Calculated properties

[MACE-MPA-0 (machine-learned potential)] hexagonal Pd2Ni3In3 [P-62m, no. 189]: atomic volume = 17 Å³/atom
[r²SCAN] C15 CaPt2 [Fd-3m], on the lattice of CaRh2: calculated VBM–CBM gap = 0.0 eV
[HSE] BaCaMn4P4 [Pm]: magnetic moment = 1.4 μB/atom
[GGA-PBEsol] orthorhombic In2W3O12, (001) biaxial strain, ε = -1.5%: atomic volume = 19 Å³/atom; vs measured: unstrained In2W3O12 (Pbcn): volume = 18.38 Å³/atom (diffraction)
[GGA-PBEsol] tetragonal ordered W0.75Mo0.25O3 [I4mm, no. 107], under 9 GPa (remark: doubtful): directionally averaged hole effective mass (harmonic mean) = 1.611 mₑ
[r²SCAN] rhombohedral Ag2FeSe2O6 [R-3m, no. 166] (remark: not the ground state): C44 = -20.83 GPa, maximum site-projected spin moment = 3.578 μ_B
[GGA-PBEsol] rhombohedral Hf3VO8 [R-3m, no. 166]: magnetic moment = 0.1 μB/atom
[HSE] rhombohedral InAsF6 [R-3, no. 148]: CBM effective mass = 0.71 mₑ
[GAM] InSbS2 [P4/mmm] (remark: without LO-TO splitting): ω_max(Γ) = 195 cm^-1
[GGA-PBEsol] cubic Mn3Si [Pm-3m, no. 221], in the Mn3Ge lattice: B0 = 188 GPa
[GGA-PBEsol] tetragonal Ti4W5 [I4/mmm, no. 139]: density of states within about 0.2 eV of the Fermi energy = 1.261 states/eV per atom
[optB88-vdW] orthorhombic Na2NiS2 [Ibam, no. 72] (remark: not the ground state): magnetic moment = 0.2 μB/atom
[PBE0] tetragonal CdTeMoO6 [P-42_1m, no. 113], uniaxially strained by +1% along [110]: calculated smallest direct gap = 5.172 eV; vs measured: unstrained CdTeMoO6 (tetragonal, P-421m): band gap = 3.59 eV
[HSE] tetragonal RuIn3 [P4_2/mnm, no. 136], (110) biaxial strain, ε = -1.5%: calculated smallest direct gap = 0.990 eV, E(ε) − E(0) = 6.749 meV/atom, average of the two in-plane principal stresses (tension taken as positive) = -2.940 GPa
[rev-vdW-DF2] monoclinic SnTiBr6 [C2/m, no. 12]: formation energy = -1.3 eV atom⁻¹
[rVV10] monoclinic C12H12O4 [C2/m, no. 12], under 3 GPa (remark: without LO-TO splitting): ω_max(Γ) = 3152 cm^-1